Q: What does HSE12 give for Hf2ZrPtSe7Te [Pm]?
A: The computed E_gap is 0.51 eV.

Q: What does r2SCAN give for MgSrNI [P-3m1]?
A: The computed E_gap is 1.55 eV.

Q: What does SCAN+rVV10 give for Rb2CsAs [Fm-3m] (in the CsK2As lattice)?
A: The computed E_gap is 1.62 eV.

As measured, unstrained WP2 (Cmc21) has a band gap of 0 eV (a metal, no gap).
Task: estimate the SG4 result for α-tungsten diphosphide (uniaxially strained by +1.5% along [100]).
Answer: computed E_gap 0.00 eV

Task: estimate the M06-2X result for Li2AgPS4 [I-42m].
Answer: computed E_gap 5.62 eV

Q: What does GW (G0W0@r2SCAN) give for Zn4HgSe2Te3 [R3m] (uniaxially strained by -1.2% along [11-20])?
A: The computed E_gap is 0.60 eV.

Q: What does HSE06 give for Lu2S2Te [P-3m1]?
A: The computed E_gap is 2.24 eV.

Task: estimate the HSE06 result for GaNiY [P6_3/mmc].
Answer: computed E_gap 0.00 eV

Task: estimate the MS-PBEl result for CaSr3S2O2 [Cmmm].
Answer: computed E_gap 2.62 eV

Q: What does r2SCAN+SOC give for Mn8CN [Fm-3m]?
A: The computed E_gap is 0.00 eV.

Q: What does HSE06 give for Sn6SiO8 [F-43m]?
A: The computed E_gap is 2.21 eV.

Task: estimate the HSE06 result for MgZrPdAg [F-43m].
Answer: computed E_gap 0.00 eV

Task: estimate the r2SCAN result for In2B3As2Sb3 [Imm2].
Answer: computed E_gap 0.00 eV

Task: estimate the HSE06 result for rhombohedral bismuth iron oxide (+2% equibiaxial strain in (10-10)).
Answer: computed E_gap 3.61 eV

Q: What does HSE06 give for CsKS [F-43m]?
A: The computed E_gap is 2.92 eV.

Task: estimate the HSE06+D3(BJ) result for ReZrS4 [Cm].
Answer: computed E_gap 0.00 eV